| formula | space group | case | method | remark | result | observed |
|---|---|---|---|---|---|---|
| Pb2ZrTiO6 | P4mm | -2.4% biaxial strain in the (100) plane | DFT (PBE) | - | volume per atom 13.8 A^3/atom | - |
| Ba2 O6 Sn1 Zr1 | Fm$\bar{3}$m | +1.5% uniaxial strain along [111] | optB88-vdW | - | calculated energy band gap 3.72 eV | unstrained BaZr0.5Sn0.5O3 (alloy, Pm-3m): band gap 4.2 eV (UV-vis diffuse reflectance at room temperature) |
| LiMn2O3 | C2/c | - | HSE06 hybrid DFT | not the ground state | calculated energy band gap 0.00 eV | - |
| Ag3 Co3 Fe2 | P4mm | +2.4% uniaxial strain along [100] | AM05 | - | electronic DOS in a window of about ±0.2 eV centered on the Fermi energy 0.807 states/eV per atom; largest on-site spin moment 2.951 Bohr magnetons | - |
| tantalum arsenide | I4$_{1}$md | -3% biaxial strain in the (110) plane | DFT (PBEsol) | doubtful: the gap is so narrow that the bands may be crossed or inverted | calculated lowest direct bandgap 0.020 eV | - |
| ordered Sc$_{0.8}$In$_{0.2}$N | Immm | +0.75% biaxial strain in the (100) plane | DFT (PBEsol) | - | hole conductivity effective mass (directional harmonic mean) 0.452 mₑ; strain energy 1.685 meV atom⁻¹; mean in-plane stress σ$_{∥}$ (positive = tensile) 3.352 GPa | - |
| Se4 V1 Zr1 | - | freestanding sheet, +1.2% biaxial strain in its plane | DFT (PBE) | - | calculated energy band gap 0.00 eV | - |
| Cl1 Ga2 Sb1 | P$\bar{6}$m2 | - | rev-vdW-DF2 | - | formation energy per atom -0.26 eV/atom | - |
| 2H-tungsten diselenide | P6$_{3}$/mmc | - | rVV10 | - | a-axis lattice constant 3.345 Å; c-axis length 13.11 Å; crystal density 8.940 g/cm³; average nearest-neighbor distance 2.568 Å | a = 3.286 Å (2H), density 9 g/cm³ (hexagonal) |
| Cs3Bi7Se12 | Cm | - | PET-OMat-S+D3(BJ) (machine-learned potential) | - | volume per atom 32.8 A^3/atom | volume 33.29 Å³/atom (293 K, diffraction) |
| Li8 O6 V1 | R$\bar{3}$ | +2.25% biaxial strain in the (0001) plane | PW91 | doubtful | spin polarisation of the electronic states near the Fermi level 98.97 % | - |
| marcasite-type ruthenium diantimonide | Pnnm | - | r2SCAN meta-GGA | - | Debye temperature from elastic wave velocities 373.9 K | Debye temperature 359 K (single crystal, calorimetric, specific heat) |
| zirconium molybdate | - | freestanding sheet | HSE06@PBE | - | electron affinity 4.89 eV | - |
| Ba3 O9 Sr1 Ta2 | P$\bar{3}$m1 | - | DFT (PBEsol) | - | a-axis lattice constant 5.909 Å; c-axis length 7.621 Å; crystal density 7.246 g/cm³; average nearest-neighbor distance 2.168 Å; shortest Sr–neighbor distance in the first coordination shell 2.373 Å; maximum distance from Sr to its first-shell neighbors 2.373 Å | a = 5.95, c = 7.47 Å (powder) |
| Ag1 Cu2 Zn1 | Fm$\bar{3}$m | - | PET-OMAD-S (machine-learned potential) | - | elastic stiffness constant C$_{11}$ 126.7 GPa; elastic stiffness constant C$_{12}$ 132.9 GPa; elastic stiffness constant C$_{44}$ 66.01 GPa | - |
| lanthanum arsenide | F$\bar{4}$3m | at 1 GPa | DFT (PBEsol) | - | crystal density 4.770 g/cm³; average nearest-neighbor distance 2.892 Å; minimum distance from La to any other atom 2.892 Å | - |
| GeSiO4 | P21 | +0.75% biaxial strain in the (001) plane | DFT (PBEsol) | - | a-axis lattice constant 5.012 Å; b 5.050 Å; c-axis length 7.012 Å; crystal density 3.082 g/cm³; strain along the (001) plane normal -0.121 % | - |
| B4 Li8 Mg1 O12 Sr1 | P2/m | - | DFT (PBEsol) | - | effective mass of electrons 0.58 mₑ | - |
| ordered SnS$_{0.5}$Se$_{0.5}$ | Pmn2$_{1}$ | - | PET-OMat-S (machine-learned potential) | doubtful: it includes the strain energy of another functional's geometry | formation energy per atom -0.44 eV/atom | - |
| alpha-quartz-type boron phosphate | - | - | DFT (PBE) | - | volume per atom 10.0 A^3/atom | volume 9.48 Å³/atom (diffraction) |
| C5Si | P3m1 | -0.75% biaxial strain in the (0001) plane | DFT (PBEsol) | - | effective mass of electrons 0.41 mₑ | - |
| rutile tin dioxide | P4$_{2}$/mnm | +3% uniaxial strain along [001], other dimensions held | DFT (PBEsol) | without LO-TO splitting | highest optical phonon frequency at Γ 701 cm-1 | unstrained SnO2 (rutile, P42/mnm): highest zone-centre phonon 779.5 cm⁻¹ (powder, 80 K, Raman spectroscopy) |
| C5 Hf1 Nb2 Ta2 | Imm2 | +2% biaxial strain in the (001) plane | DFT (PBE) | - | maximum distance from Hf to its first-shell neighbors 2.299 Å; strain along the (001) plane normal -1.105 % | - |
| Ti3CoSi4 | Pmmm | at 16 GPa | DFT (PBE) | - | net magnetic moment μ 0.11 μ_B/atom | - |